SiSbTe3 in R-3, rhombohedral by rev-vdW-DF2 -> lattice constant a 7.235 Å, c-axis length 21.27 Å, ρ 5.503 g/cm³, mean distance to the closest neighbouring atom 2.618 Å, mean Te NN distance 2.551 Å [measured: a = 7.167, c = 21.186 Å (single crystal, 293 K, single-crystal X-ray diffraction)]